Simulation summary

Within r2SCAN, Sc₂Ti₂Sb₂N (I4/mmm, tetragonal) is found to have a volume dependence of the magnetic moment, ∂ln m/∂ln V of 4.87 and a bulk modulus of 100 GPa.
Bi2NiO6 (Pnnm) was studied in r2SCAN+U, where its electron DOS mass mde equals 1.6 m_0, its 300 K effective density of conduction-band states NC equals 5.2e+19 cm^-3, its gap to the next-higher conduction band in the same spin channel equals 0.55 eV, its mh* equals 4.2 m_0, its hole density-of-states effective mass equals 8.0 m_0 and its 300 K effective density of valence-band states NV equals 5.7e+20 cm^-3.
C₁₄H₂₈CoN₂O₁₂ (P-1, triclinic) was studied in r2SCAN+U+rVV10, where its CBM effective mass equals 26.00 m_0.
Tl₂CdTiO₄ (Pmn2₁, orthorhombic) was studied in r2SCAN+rVV10, where its Ti 3d orbital occupancy per atom equals 2.1, its mean energy of the filled titanium 3d states measured from the valence band edge equals -3.23 eV, its O 2p orbital occupancy per atom equals 5.0 and its mean energy of the filled oxygen 2p states measured from the valence band edge equals -2.74 eV.
Within r2SCAN+rVV10, AgV₄Te₈ (F-43m, cubic) is found to have an Ag 4d orbital occupancy per atom of 9.8, an EF-referenced center of mass of the occupied Ag 4d partial DOS of -4.52 eV, a V 3d orbital occupancy per atom of 3.8, an EF-referenced center of mass of the occupied V 3d partial DOS of -1.65 eV, a Te 5s orbital occupancy per atom of 1.8 and an EF-referenced center of mass of the occupied Te 5s partial DOS of -11.15 eV.
FeCoGaGe (F-43m, cubic) was studied in r2SCAN, where its electronic density of states at the Fermi level N(EF) equals 0.29 per eV per atom.
PbNb₂O₆ (R3, rhombohedral) was studied in r2SCAN, where its ab-plane effective electron mass equals 11 m_0 and its electron effective mass along c equals 40 m_0.
Within r2SCAN, Zr₃CSe₃ (P2₁/m, monoclinic) is found to have an interband ε2 at 3 eV of 8.5 and an interband ε2 at 5 eV of 9.3.
Sc2Co3Ru (R-3m) was studied in r2SCAN, where its free-carrier plasma energy without interband screening equals 3.75 eV, its lowest of the three principal unscreened plasma energies equals 3.40 eV, its lowest plasmon excitation energy equals 9.27 eV, its plasmonic figure of merit −ε′/ε″ at 633 nm equals 0.09, its solar absorptance of an opaque sample equals 37 % and its visible transmittance T_vis at a film thickness of 10 nm equals 17 %.
Within r2SCAN + SOC, RbCaI₃ (Cmcm, orthorhombic) is found to have a valence-band spin splitting of 0.00 meV, an α (VB spin splitting) of 0.00 eV Å, a CB spin splitting of 0.00 meV and a conduction band spin splitting parameter αc of 0.00 eV Å.
Zr₂MoAl (P4/mmm, tetragonal) was studied in r2SCAN, where its mean net atomic charge of Zr from Bader analysis equals 1.06 e, its mean net atomic charge of Mo from Bader analysis equals -1.26 e and its mean net atomic charge of Al from Bader analysis equals -0.87 e.
wolframite-type NiMoO₄ was studied in r2SCAN+U, where its largest spin magnetic moment in an atom-centered sphere equals 1.69 μ_B. In the lab, NiMoO4 (C2/m) shows an ordered moment of 1.45 μB (for Ni, 1.5 K, neutron powder diffraction).